Simulation summary

formula  symmetry  case  method  volume per atom [Å³/atom]  measured
delafossite LaCuO2  R-3m  -2.4% biaxial strain in the (0001) plane  PET-OMAD-S (machine-learned potential)  17.4  unstrained LaCuO2 (R-3m): volume 18.10 Å³/atom (diffraction)